Calculated properties

formula & space group & case & observed & theory & result \\
\hline
LiMgN & Pnma & - & - & r²SCAN & V/N 10.3 Å³ per atom \\
Ba3AsP2 & P-62m & - & - & HSE06 & theoretical bandgap energy 1.27 eV \\
Ba2Bi2O5 & P21/c, No. 14 & - & - & r²SCAN+rVV10 & theoretical bandgap energy 2.18 eV \\
ordered FeGa0.5Al0.5 & Pmmm, No. 47 & - & - & PBEsol+DMFT at 600 K with a fixed double counting & share of the density of states projected onto magnetic ions at the poorer gap edge in dynamical mean-field theory (0 if there is no gap or a wide band sets it) 0.00 %; mean persistent Fe moment (DMFT) 1.54 Bohr magnetons \\
BaLaMgO6Ru & I-4, No. 82 & - & - & HSE06 & theoretical smallest direct band-gap energy Eg,dir 2.60 eV \\
LaMnSbO6 & P312 & start: r²SCAN & - & G0W0 from r²SCAN & G0W0 quasiparticle band gap (r2SCAN starting point) 4.47 eV; minimum spin-conserving direct band gap (r2SCAN+G0W0) 4.48 eV; spin splitting of the conduction band edge (r2SCAN+G0W0) 0.00 eV; VBM spin splitting from G0W0 with an r2SCAN starting point 0.00 eV \\
BaZn2O3 & Immm & - & - & r²SCAN & E_f -2.03 eV per atom \\
C3Ca2 & C2/m, No. 12 & - & - & r²SCAN+rVV10 & mass per unit volume 2.67 g/cc; energy above the lowest-energy combination of other phases -163 meV atom⁻¹; cohesion energy 5.81 eV per atom \\
Lu2MgTe4 & Fd-3m & - & - & r²SCAN0 & theoretical bandgap energy 2.32 eV \\
CaClHO & P63mc, No. 186 & - & - & HSE06 & theoretical smallest direct band-gap energy Eg,dir 6.98 eV \\
In5RbS8 & C2/m, No. 12 & - & - & HSE06 & theoretical bandgap energy 2.37 eV \\
NaRhPb2 & Cmcm & - & - & r²SCAN & theoretical bandgap energy 0.00 eV \\
H7Mg2Rb3 & I4/mmm, No. 139 & - & - & r²SCAN & V/N 15.8 Å³ per atom \\
Ba2O5Se & Pnma, No. 62 & - & - & r²SCAN & incompressibility 73 GPa \\
Ti4TaC4 & C2/m & - & - & r²SCAN & V/N 11.5 Å³ per atom \\
CHf2Zn & P63/mmc, No. 194 & - & - & r²SCAN & mass per unit volume 11.07 g/cc; energy above the lowest-energy combination of other phases 99 meV atom⁻¹; cohesion energy 6.06 eV per atom; density of states at the Fermi level 0.43 per eV per atom \\
BaIn2 & Imma, No. 74 & (112)-oriented surface & - & r²SCAN & vacuum work function 3.20 eV \\
Ge3SeTe2 & P-3m1, No. 164 & (10-12)-oriented surface & - & r²SCAN+rVV10 & surface formation energy 0.33 J/m2 \\
GdNi4Si & Cmmm, No. 65 & - & - & r²SCAN & mass per unit volume 8.66 g/cc; energy above the lowest-energy combination of other phases -52 meV atom⁻¹; cohesion energy 5.11 eV per atom; density of states at the Fermi level 0.60 per eV per atom \\
Ni2MnTe3 & P21/m & - & - & r²SCAN & E_f -0.29 eV per atom \\
LiNOSi & Pca21, No. 29 & - & - & DD-RSH-CAM & theoretical DD-RSH-CAM minimum direct gap minus fundamental gap 0.00 eV \\
orthorhombic Ba2SiO4 & Pnma & - & - & r²SCAN & modulus of rigidity (G) 38 GPa; modulus of elasticity in tension 98 GPa \\
Al4C4Si & Pnma, No. 62 & - & - & r²SCAN & modulus of rigidity (G) 135 GPa; modulus of elasticity in tension 324 GPa \\
Sr2Mn2O5 & Pbam & - & - & HSE06 & theoretical smallest direct band-gap energy Eg,dir 3.14 eV \\
scheelite GeO4Zr & - & - & - & HSE06 & magnetic moment per atom 0.00 μ_B/atom \\
calcite-type InBO3 & R-3c & - & - & DD-r²SCANH with spin-orbit coupling & bandgap difference (lowest direct − fundamental, DD-r2SCANH) 0.50 eV \\
half-Heusler MnNiSb & F-43m & - & volume = 17.23 Å³/atom (diffraction) & r²SCAN & V/N 17.0 Å³ per atom \\
LaMnB & P4/nmm & - & - & r²SCAN & incompressibility 53 GPa \\
Ga2MgS4 & I-4, No. 82 & (103)-oriented surface & - & r²SCAN+rVV10 & surface formation energy 0.81 J/m2 \\
MoO6V3 & R3, No. 146 & - & - & r²SCAN+U & energy gain of the lowest magnetic state found (collinear or noncollinear) over the trial's own order 0.0 meV per magnetic atom; energy lowering due to spin noncollinearity with the structure frozen 0.0 meV per magnetic atom; noncollinear stabilization energy relative to the most stable collinear configuration 0.0 meV per magnetic atom; noncoplanar energy gain ΔE vs. the lowest collinear or coplanar spin arrangement 0.0 meV per magnetic atom; ΔE = E(FM) − E(lowest order, noncollinear included) 63.7 meV per magnetic atom; net magnetization μ₀M with unconstrained spin directions 0.00 T \\
CuAu-I ordered In0.5Ga0.5As & P-4m2, No. 115 & - & - & AFQMC on cohesion (with the RPA's size correction) & cohesive energy from auxiliary-field quantum Monte Carlo 3.20 eV per atom; ratio of the correlation contribution to the total cohesive energy 49.6 % \\
paraelectric ISSb & - & - & ISSb (phase not stated): formation enthalpy = -0.367 eV/atom (vapour pressure measurement) & r²SCAN+rVV10 & E_f -0.38 eV per atom \\